Calculated properties

Calculations on AuGaTe3(010) in P-1 (slab thickness = 19.2 Å) with r2SCAN yield an IP of 4.7 eV. Calculations on MgZn2Se2Te(100) in Imm2 (slab thickness = 8.3 Å) with HISS yield an IP of 6.6 eV. As measured, the (101) surface of TiO2 (I41/amd) has an ionisation energy of 8.07 eV ((101) face, photoelectron spectroscopy). With HSE12s, we obtain for anatase titanium dioxide(101) in I4_1/amd (slab thickness = 14.0 Å) an IP of 8.8 eV. Calculations on K2BeO2(010) in P2_1/c (slab thickness = 8.6 Å) with r2SCAN yield an IP of 3.5 eV. Calculations on In3Al2P3Sb2(010) in Cm (slab thickness = 8.4 Å) with PBEsol+D3(BJ) yield an IP of 5.2 eV. Calculations on a sheet of Sn4SSe7 in Cm (1 layer) with r2SCAN+D3(BJ) (remark: doubtful) yield an IP of 6.3 eV. Calculations on PtGeS(100) in Pca2_1 (slab thickness = 5.9 Å) with N12-SX yield an IP of 6.1 eV. Calculations on wurtzite magnesium sulfide(11-20) (slab thickness = 10.1 Å) with LDA yield an IP of 6.7 eV. With r2SCAN, we obtain for CdHgTe2(11-20) in P3m1 (slab thickness = 11.5 Å) an IP of 5.4 eV. With r2SCAN, we obtain for the (100) surface of HfZrN2O in I4mm (6.0 Å film) an IP of 4.8 eV. Calculations on an ultrathin sheet of HfZrSnSe6 with HISS yield an IP of 6.8 eV. Calculations on chalcopyrite copper gallium telluride(110) (slab thickness = 8.5 Å) with r2SCAN yield an IP of 4.9 eV. Calculations on the (100) surface of Cu2HfS3 in P21/m (18.1 Å film) with SOGGA yield an IP of 4.9 eV. Calculations on ScPb2BiO6(010) in P2_1/c (slab thickness = 8.8 Å) with LDA yield an IP of 6.2 eV. With r2SCAN+rVV10, we obtain for an ultrathin sheet of Ge2SeTe in Pmc2_1 (layer number N = 1) (remark: doubtful) an IP of 4.4 eV. Calculations on TeSe5(100) in C2 (slab thickness = 21.1 Å) with HSE06@PBE yield an IP of 5.7 eV. Calculations on InBP2(11-20) in P3m1 (slab thickness = 5.4 Å) with PBEsol yield an IP of 4.9 eV. With r2SCAN+SOC, we obtain for YCuP(110) in I4_1md (slab thickness = 5.5 Å) an IP of 3.5 eV. Calculations on an ultrathin sheet of lizardite (Mg3H4Si2O9) in P31m (layer number N = 1) with rVV10 (remark: doubtful) yield an IP of 4.5 eV. With PBEsol, we obtain for MgAg2TiSe4(100) in I-4 (slab thickness = 14.8 Å) an IP of 6.0 eV. Calculations on O substituting for Cl in a sheet of TeAsCl (1 in 12) with HSE06 (remark: doubtful) yield an IP of 5.6 eV. With r2SCAN, we obtain for the (100) surface of PbO2 in I4/m (11.2 Å film) an IP of 7.5 eV. Calculations on PbCd2SeTe2(010) in Cm (slab thickness = 4.5 Å) with LDA yield an IP of 5.5 eV. With SCAN, we obtain for the (010) surface of Mg2SSe in Pmmn (16.0 Å film) an IP of 5.2 eV.